formula & symmetry & case & method & remark & result & measured \\
\hline
ordered ZnS$_{0.5}$Se$_{0.5}$ & P$\bar{4}$m2 & +1.5% biaxial strain in the (110) plane, other dimensions held & DFT-PBE & - & electron effective mass m* 0.12 m₀ & - \\
cubic double perovskite Sr2CdWO6 & Fm-3m & at 2 GPa & DFT-r2SCAN & doubtful & harmonic mean of the directional hole effective masses 0.620 m₀ & - \\
Mo$_2$RhPt & Pmm2 & - & DFT-r2SCAN & - & electronic DOS in a window of about ±0.2 eV centered on the Fermi energy 0.827 states/eV per atom & - \\
GeBi$_3$SbSe$_7$ & P3m1 & - & rVV10 & - & formation energy from the elements -0.33 eV/atom & - \\
ordered Mg$_{0.5}$Zn$_{0.5}$O & P3m1 & -0.75% biaxial strain in the (11-20) plane & DFT-PBE & - & calculated E$_{gap}$ 1.72 eV & Mg0.5Zn0.5O (alloy, P63mc): band gap 4.5 eV (film) \\
ordered PbS$_{0.2}$Se$_{0.2}$Te$_{0.6}$ & I4mm & - & DFT (LDA) & doubtful: the gap is so narrow that the bands may be inverted & electron effective mass m* 0.19 m₀ & - \\
ordered ScTa$_{0.5}$Nb$_{0.5}$O$_4$ & C2 & on the lattice of Y2TaNbO8 & LAK & - & calculated E$_{gap}$ 3.74 eV & - \\
MoSi2-type Ti$_2$Zn & - & - & DFT-PBE & - & elastic tensor component C$_{13}$ 106.7 GPa; elastic tensor component C$_{33}$ 126.9 GPa; elastic tensor component C$_{44}$ 113.1 GPa; Drude plasma energy ħω_p averaged over directions 3.861 eV; in-plane Drude plasma frequency 3.901 eV; Drude plasma energy ħω_p along the c axis 3.778 eV & - \\